{"formula": "LiCa4La6V6O26", "sg": "P-3, trigonal", "xc": "r²SCAN", "mean atomic volume [Å³/atom]": 14.2}
{"formula": "Fe9Si3O16", "sg": "R3m, rhombohedral", "xc": "r²SCAN", "mean atomic volume [Å³/atom]": 9.9}
{"formula": "perovskite sodium antimonate", "sg": "Pnma, orthorhombic", "xc": "r²SCAN", "mean atomic volume [Å³/atom]": 11.3, "experiment": "volume = 11.21 Å³/atom (diffraction)"}
{"formula": "CoRhZrTe6", "sg": "C2/m, monoclinic", "xc": "r2SCAN+rVV10", "mean atomic volume [Å³/atom]": 25.9}